Compound	Symmetry	System	Method	Result	experimental value
gold(I) bromide	I41/amd, no. 141	under 4 GPa pressure	AM05	cell volume per atom 24.4 A^3/atom	AuBr (I41/amd) at ambient pressure: volume 27.85 Å³/atom (diffraction)
ordered Hf0.5Zr0.5O2	R-3m, no. 166	under 1.5 GPa pressure	SCAN	directionally averaged hole effective mass (harmonic mean) 0.706 m₀	-